First-principles data

a-InGaZnO4 at a low density of 5.24 g/cm³, O atom (bonded to 2 In and 1 Zn at 1.96 to 2.12 Å), defect-free, melt-quenched sample 1 by HSE06 on r²SCAN geometries (remark: such values missed their lab check; a learned potential made the glass) => quadrupole coupling C_Q of ¹⁷O 5.14 MHz
amorphous indium-gallium oxide (1:1 In:Ga), O atom (neighbours Ga at 1.88 Å (which has 5 O), Ga at 1.89 Å (4 O), In at 2.17 Å (5 O)), defect-free, melt-quenched sample 1 by HSE06 ΔSCF on r²SCAN geometries (remark: not checked against measurements; a learned potential made the glass) => core-level O 1s binding-energy shift (relative to its element's mean in the defect-free film) -0.02 eV
amorphous SiO2 with 4.1 OH per nm², band of the twist of CH2 bonded to C and N (2 modes per cell) at the reacting site after the step O-H* + O-Hf(NEtMe)3* → (O)2Hf(NEtMe)2* + HNEtMe (earlier: Hf(NEtMe)4 binds at O-H and loses NEtMe as HNEtMe), 1.5 nm² cell by GGA-PBEsol (remark: not checked against measurements; one small patch, and a learned potential made the glass; the product may have lower forms) => infrared intensity (per cell, field normal to the surface) 3.4 km/mol
(100) crystal plane of beta-phase ZrF4, as a surface, reaction Zr* + 4 F* + SiBr4(g) → Zr vacancy + ZrF3Br(g) + SiFBr3(g) at a top Zr atom (originally bonded to 6 F), simulation cell with a 1.54 nm² cross-section parallel to the surface by RPBE//r²SCAN+rVV10 (remark: r2SCAN+rVV10 missed its lab check on which materials etch) => overall reaction energy per atom removed 0.42 eV
elementary step HF* → F* + H* on the Si-terminated (011) facet of PtSi (indexed in the cell with b < a < c) by r²SCAN+rVV10//rev-vdW-DF2 (remark: not checked against measurements) => reaction energy (each species adsorbed separately) -2.59 eV
gaseous AlHMe, name: hydrido(methyl)aluminium by B2GP-PLYP-D3(BJ)//ωB97X-D3(BJ) (remark: not checked against measurements) => vertical ionization energy 7.38 eV, vertical electron affinity 0.50 eV, adiabatic electron affinity 0.81 eV, anion vertical detachment energy 1.08 eV
Si2N2O on Si(001), Si dangling bond (backed by three Si, a centre of the Pb family) near the interface, 0.8 Å into the Si from interface 1, total charge +1, reaction: Si-H → bare Si + H in a nearby bond by r²SCAN (remark: one path at one site in one model; the same calculation in HSE06 missed its lab check) => reverse barrier 0.86 eV
orthorhombic ScOs3B4 in Cmcm, axes a < c < b by r²SCAN => lattice constant a 2.947 Å, lattice constant b 11.801 Å, lattice constant c 9.816 Å; vs lab value: a = 2.95, b = 11.797, c = 9.819 Å (diffraction, on the paper's own axes)
wurtzite GaN with Lu on 16.7% of the cation sites, (0001) film at +3% biaxial strain, one quasi-random Ga40Lu8N48 cell by GGA-PBEsol (remark: not checked against measurements) => electromechanical coupling kt² 11.5 %
As3≡Ga• dangling bond near the HfO2/GaAs(110) interface, 0.9 Å into GaAs from interface 1 (top (110) face of GaAs, in contact with HfO2) by HSE (remark: one site in one model; this method failed its lab check on Si and SiC) => transition level above valence band of GaAs (+1/0) 1.03 eV, transition level below conduction band of GaAs (+1/0) 0.22 eV, transition level above valence band of amorphous HfO2 (+1/0) 4.51 eV, transition level below conduction band of amorphous HfO2 (+1/0) 1.05 eV, transition level above valence band of GaAs (0/-1) 1.08 eV, transition level below conduction band of GaAs (0/-1) 0.17 eV
neutral H atom interacting with a neutral Na atom in vacuum, lowest state found, impact parameter b = 0, vs. Ecm by scalar-relativistic MP2 (remark: not checked against measurements) => distance of closest approach (at 1 eV) 1.201 Å, distance of closest approach (at 3 eV) 1.064 Å, distance of closest approach (at 10 eV) 0.800 Å, distance of closest approach (at 30 eV) 0.521 Å, distance of closest approach (at 100 eV) 0.3239 Å, distance of closest approach (at 300 eV) 0.1962 Å
loss of one H atom from adsorbed CH3CHO to the Mo(110) surface, leaving CH3CO* and H* by optB88-vdW//rev-vdW-DF2 (remark: not checked against measurements) => reaction energy (each species adsorbed separately) -0.55 eV
dissociation of adsorbed HCO into CO* and H* on Si-terminated NiSi2(111) by harmonic transition-state theory on r²SCAN+rVV10//rev-vdW-DF2 (remark: the same calculation in rev-vdW-DF2 missed its lab check on barriers) => log10 of the forward rate constant in s⁻¹ (200 °C) 5.7, log10 of the forward rate constant in s⁻¹ (300 °C) 7.3, log10 of the forward rate constant in s⁻¹ (400 °C) 8.4, log10 of the backward rate constant in s⁻¹ (300 °C, per site at unit coverages) 8.6
1L-MoS2 after adsorption of 1.4 H/nm², removal of one surface atom as H2S(g), simulation cell with a 1.40 nm² cross-section parallel to the surface by r²SCAN+rVV10 (remark: not checked against measurements; an upper bound) => removal energy (at the easiest site found, with any ligands taken from the surface) -0.12 eV
clean (2 × 1) Si(001) surface, band of the rock of PH2 bonded to Si (one mode per cell) at the reacting site after the step PH3(g) → PH2* + H* (at the two atoms of one dimer (bare Si and bare Ge)), cell covering 2.4 square nanometres by r²SCAN+rVV10 (remark: not checked against measurements; this method's intensities are noisy on Si and Ge, and weak ones by twofold or more; the product may have lower forms) => infrared intensity (per cell, field normal to the surface) 1.8 km/mol
the aqueous cleavage of the Si-C bond of Si(OH)3-CH2SiH3 (a cluster model of SiC or SiCO) by water, 3 further explicit waters, in pure water, associative path by ωB97M-V/C-PCM//B3LYP-D4 (remark: this method missed its lab check; the change with temperature is unreliable) => log10 of the Eyring rate per bond in s⁻¹ (80 °C, in pure water) -16.9, log10 of the Eyring rate per bond in s⁻¹ (160 °C, in pure water) -13.1